Calculated properties

Compound; Symmetry; Case; Functional; Remark; Result; measured
chromium hafnium fluoride (CrHfF₆); I4/mmm; external pressure of 9 GPa; r2SCAN; -; calculated band gap 0.6 eV; -
YSc2In2N5; R3m; -; r2SCAN+rVV10; -; calculated band gap 1.1 eV; -
scandium sulfide (Sc₄S₃); Cmmm; biaxially strained by -4.5% in the (001) plane; r2SCAN; -; volume 18 Å³/atom; -
scandium bismuth sulfide (Sc₄Bi₃S); Cmmm; -; HISS; -; volume 24 Å³/atom; -
lead indium zinc phosphide (Pb₃In₂Zn₂P₄); P3̄m1; in the Pb₃Ag₂Zn₂P₄ lattice; PBEsol; -; calculated band gap 0.0 eV; -
Pd-Ni-Au-In compound PdNiAuIn; Pmmm; -; vdW-DF2; doubtful; mean Fermi velocity 3.619 10⁵ m/s; -
ordered Zr₂In₀.₅Ga₀.₅C; R3̄m; -; r2SCAN; -; energy of formation -0.8 eV/atom; -
C3H6O; P21/c; at 6 GPa; LDA; doubtful; hole mass (harmonic mean over directions) 3.198 m_e; -
magnesium tin selenide (Mg₂SnSe₄); I4̄2m; -; PBEsol; -; "elastic constant C13 23.83 GPa; elastic constant C33 35.01 GPa; elastic constant C44 19.56 GPa; Poisson's ratio (Hill average) 0.307; longitudinal speed of sound in a polycrystal 3.093 km/s; transverse speed of sound in a polycrystal 1.632 km/s"; -
AlIn2GaN4; I-4; -; WC; -; calculated band gap 0.9 eV; -
ordered RbKZnSi₀.₅Ge₀.₅; Cm; Cm ordering, 67% unlike pairs; r2SCAN; -; "hole mass (harmonic mean over directions) 1.158 m_e; energy relative to the Amm2 order 0.027 meV/atom"; -
zinc-blende MgSe; F4̄3m; under +1.12% shear between [001] and [110]; GLLB-SC; -; mean electron mass 0.24 m_e; -
Ag3PS4; I-42m; -3% biaxial strain in the (001) plane, other dimensions held; GW (G0W0@HSE06); -; calculated band gap 2.5 eV; unstrained Ag3PS4 (Pmn21): optical gap = 2.43 eV (at room temperature, by diffuse reflectance)
ordered CdSn₀.₅Ge₀.₅As₂; I4̄2m; under +4.5% shear between [110] and [001]; PBEsol; -; "density of states within about 0.2 eV of the Fermi level 0.114 states/eV per atom; energy relative to the unstrained cell 5.354 meV/atom; shear stress 1.422 GPa"; -
tin mercury zinc telluride (SnHg₂ZnTe₄); R3m; -; HSE06; -; calculated band gap 0.8 eV; -
Au-Cu-In compound AuCuIn₂; P6̄m2; -; PBEsol; -; density of states within about 0.2 eV of the Fermi level 0.372 states/eV per atom; -
Nb-Ru-Ti compound Nb₃Ru₄Ti; I4/mmm; -; HISS; -; "elastic constant C33 369.9 GPa; elastic constant C44 96.13 GPa; Poisson's ratio (Hill average) 0.323; longitudinal speed of sound in a polycrystal 6.412 km/s; transverse speed of sound in a polycrystal 3.277 km/s; elastic Debye temperature 441.8 K"; -
gadolinium oxide (Gd₃O); P6₃22; -; HSE06; -; energy of formation -1.4 eV/atom; -
strontium sulfide (SrS₃); Aea2; +2.4% biaxial (001) strain at constant perpendicular cell length; GLLB-SC; -; calculated band gap 2.4 eV; -
CsCl-type YMg; -; -; WC; -; "density of states within about 0.2 eV of the Fermi level 1.308 states/eV per atom; mean Fermi velocity 2.823 10⁵ m/s"; -
Zr-Ni-Zn-Al compound Zr₂Ni₄ZnAl; P3̄m1; -; LDA; -; density of states within about 0.2 eV of the Fermi level 0.694 states/eV per atom; -
La-Mg-Lu compound La₃Mg₄Lu; P4/mmm; -; r2SCAN; -; density of states within about 0.2 eV of the Fermi level 1.057 states/eV per atom; -
Nb-Ru-In compound NbRu₂In; Fm3̄m; -; r2SCAN; -; bulk modulus 230 GPa; -
CdTlSbBr₆; P312; -; vdW-DF3-opt2; -; volume 35 Å³/atom; -